DFT results

rutile tin(IV) oxide (P4$_2$/mnm) / DFT (PBEsol) / bulk modulus K 190 GPa [lab value: bulk modulus = 212.3 GPa (cassiterite (rutile structure), 298 K, adiabatic)]
rock-salt RbCl (Fm-3m) / DFT (PBE) / bulk modulus K 14 GPa [lab value: bulk modulus = 16.2 GPa (single crystal, 298 K, from single-crystal elastic constants)]
CaMg2As2 (P-3m1), at 4 GPa / DFT (PBEsol) / length of lattice vector a 4.256 Å / c 6.847 Å / theoretical density 3.688 g/cc / nearest-neighbor distance averaged over all atoms 2.669 Å / shortest As nearest-neighbour distance 2.594 Å / longest center-to-vertex distance in the As coordination polyhedron 2.969 Å [lab value: CaMg2As2 (Al2CaSi2 type, P-3m1) at ambient pressure: density = 3.4 g/cm³ (X-ray density); CaMg2As2 (CaAl2Si2 type, trigonal, P-3m1) at ambient pressure: a = 4.34, c = 7.13 Å (literature diffraction)]
AlMoTaTi (P4mm) / LDA+SOC (remark: doubtful) / average Fermi velocity 2.738 10⁵ m/s
α-Ga2O3 (R-3c), at 12 GPa / PET-OMAD-S (machine-learned potential) / G$_{VRH}$ 108.9 GPa / modulus of elasticity (Hill average) 287.4 GPa / C$_{11}$ 446.0 GPa / C$_{12}$ 212.7 GPa / C$_{13}$ 174.7 GPa / C$_{33}$ 386.2 GPa [lab value: Ga2O3 (R-3c): Young's modulus = 283.4 GPa (film, (0001) face, nanoindentation); Ga2O3 (β, C2/m) at ambient pressure: shear modulus = 88 GPa (298 K, Voigt average of measured single-crystal stiffnesses)]
SiWZr (P3m1) / DFT (PBEsol) / average DOS within approximately ±0.2 eV of the Fermi level 0.544 states/eV per atom / average Fermi velocity 4.044 10⁵ m/s / G$_{VRH}$ 36.20 GPa / modulus of elasticity (Hill average) 100.9 GPa / C$_{11}$ 206.8 GPa / C$_{12}$ 106.0 GPa
hexagonal diamond Si (P63/mmc), at 2 GPa / SCC-DFTB (tight binding) / volume 20.0 A^3/atom [lab value: Si (Fd-3m) at ambient pressure: volume = 20.02 Å³/atom (diffraction)]
Ga$_2$Li$_3$ (R$\bar{3}$m), +1.8% shear strain between [0001] and [11-20] / RPBE+SOC / average DOS within approximately ±0.2 eV of the Fermi level 0.182 states/eV per atom